Computed values

As measured, Cs1 S2 Sb1 (P21/c) has a = 7.715, c = 7.059 Å (structure determination, on the paper's own axes).
Task: estimate the LAK result for Cs1 S2 Sb1 in P2_1/c.
Answer: unit-cell edge length a 8.173 Å, b-axis length 9.846 Å, lattice parameter c 7.084 Å and angle between the a and c axes 97.39 °

Task: estimate the PBE result for Br5 Rb1 Sn2 in I4/mcm.
Answer: formation enthalpy -1.1 eV per atom